{"formula": "ScZrFe₄", "sg": "F4̄3m, #216", "xc": "DFT-r2SCAN", "volume [Å3/atom]": 15}
{"formula": "KInSe₂", "sg": "I4/mcm, #140", "measured": "KInSe2 (C2/c): volume 31.17 Å³/atom (diffraction)", "xc": "r²SCAN+rVV10", "volume [Å3/atom]": 28}
{"formula": "Ni20Zn3B6", "sg": "Fm-3m", "measured": "volume 10.14 Å³/atom (diffraction)", "xc": "DFT-r2SCAN", "volume [Å3/atom]": 10}
{"formula": "Ag₂MgGeS₄", "sg": "I4̄2m, #121", "xc": "DFT-r2SCAN", "volume [Å3/atom]": 22}
{"formula": "Hf₄Ta₄GeSi₈As₃SeS₃", "sg": "Cm, #8", "xc": "DFT-r2SCAN", "volume [Å3/atom]": 17}
{"formula": "BiScO₄", "sg": "P2/c, #13", "xc": "DFT-r2SCAN", "volume [Å3/atom]": 14}
{"formula": "Be₂AsBr", "sg": "Pna2₁, #33", "xc": "r²SCAN+rVV10", "volume [Å3/atom]": 19}
{"formula": "Ga₂HfSe₄", "sg": "P3m1, #156", "xc": "DFT-HSE06", "volume [Å3/atom]": 28}